{"formula": "Fr4NaAg3S4", "sg": "C2/m, No. 12", "case": "at 4 GPa", "xc": "HSEsol", "theoretical minimum direct band gap [eV]": 2.970}
{"formula": "Cs2KIrO6", "sg": "Fm-3m, No. 225", "xc": "HSE06 hybrid DFT", "theoretical minimum direct band gap [eV]": 1.500}
{"formula": "Pb3SnSe2Te2", "sg": "P4mm, No. 99", "xc": "HSE06 hybrid DFT", "theoretical minimum direct band gap [eV]": 0.681}
{"formula": "CaLuCuS3", "sg": "Cmcm, No. 63", "xc": "HSE06 hybrid DFT", "theoretical minimum direct band gap [eV]": 2.517}
{"formula": "C14H24Si2", "sg": "C2/m, No. 12", "xc": "HISS", "theoretical minimum direct band gap [eV]": 6.143, "hole conductivity effective mass (directional harmonic mean) [m_0]": 2.984}
{"formula": "SrAl2ZrO6", "sg": "R32, No. 155", "case": "on the lattice of BaAl2ZrO6", "xc": "HSE06 hybrid DFT", "theoretical minimum direct band gap [eV]": 5.046}
{"formula": "HgF", "sg": "I4/mmm, No. 139", "case": "at 1.5 GPa", "xc": "DFT-LDA", "theoretical minimum direct band gap [eV]": 2.566}
{"formula": "Mg2TeCl2", "sg": "P-3m1, No. 164", "xc": "PBEsol+D3(BJ)", "theoretical minimum direct band gap [eV]": 1.392}
{"formula": "TiZrS2Se2", "sg": "C2/m, No. 12", "case": "on the lattice of HfZrS2Se2", "xc": "HSE06+D3(BJ)", "theoretical minimum direct band gap [eV]": 0.893}
{"formula": "HfPt2Se6", "sg": "C2/m, No. 12", "xc": "PBE0", "theoretical minimum direct band gap [eV]": 2.108}
{"formula": "Zr3Pt2NiGe3", "sg": "P3m1, No. 156", "xc": "DFT (PBEsol)", "theoretical minimum direct band gap [eV]": 1.330}
{"formula": "BeSe2", "sg": "Pa-3, No. 205", "case": "at 2 GPa", "xc": "M05", "theoretical minimum direct band gap [eV]": 2.330}
{"formula": "C2H6N4S2", "sg": "P2_1/c, No. 14", "xc": "RS-DDH", "theoretical minimum direct band gap [eV]": 3.693}
{"formula": "ScCl3", "sg": "P6_3/m, No. 176", "xc": "revM06", "theoretical minimum direct band gap [eV]": 6.479}
{"formula": "perovskite CdTiO3", "sg": "Pnma, No. 62", "case": "+1.6% uniaxial strain along [001]", "xc": "evGW0@r2SCAN", "theoretical minimum direct band gap [eV]": 3.868, "median of the energy distribution of optical transitions [eV]": 7.104, "measured": "unstrained CdTiO3 (Pnma): band gap = 2.8 eV (powder, diffuse reflectance)"}
{"formula": "Li4OBr2", "sg": "I4/mmm", "case": "-1% biaxial strain in the (110) plane", "xc": "r2SCANh", "theoretical minimum direct band gap [eV]": 6.476}